Computed values

Experimentally, unstrained SrRuO3 (orthorhombic distorted perovskite (GdFeO3 type), Pnma) has a saturation moment per atom of 0.28 μB (high-field magnetization). When SrRuO3 (space group I4/mcm) (-1.2% uniaxial strain along [100]) is calculated with DFT-PBEsol, the net magnetic moment is 0.3 μB per atom.

We ran DFT-PBEsol on V3Al2N (space group P4132) ((001) biaxial strain, ε = +1%) and found that its density of states within about 0.4 eV of the Fermi level is 0.613 states/eV per atom, its energy relative to the unstrained cell is 2.841 meV/atom and its mean in-plane stress, positive in tension is 3.880 GPa.